BiScO3 (Pnma): theory against experiment

Volume
- calculated, r²SCAN: 13.7 Å³/atom
- experiment: 13.74 Å³/atom (300 K, diffraction)